How well do first-principles methods describe C6H4CuN4O2 (P21/c)?

Volume. Calculations give 10.34 Å³/atom with r²SCAN+rVV10. Measurements give 10.88 Å³/atom (293 K, diffraction).